First-principles data

We ran r2SCAN+D4 on HgMgS4Zn2 [R3m, no. 160] ((0001) plane strained biaxially by +1.2%) and found that its volume is 22 Å³/atom.
When AgGa2Sc3 [P4/mmm, no. 123] is calculated with r2SCAN+D3(BJ), the volume is 19 Å³/atom.
Experimentally, unstrained NiGe (Pnma) has a volume of 13.40 Å³/atom (diffraction). We ran HISS on nickel monogermanide [P4/nmm, no. 129] ((110) plane strained biaxially by -1.5%) and found that its volume is 12 Å³/atom.
When AlGaS2SeTeZn [P1, no. 1] is calculated with AM05, the volume is 24 Å³/atom.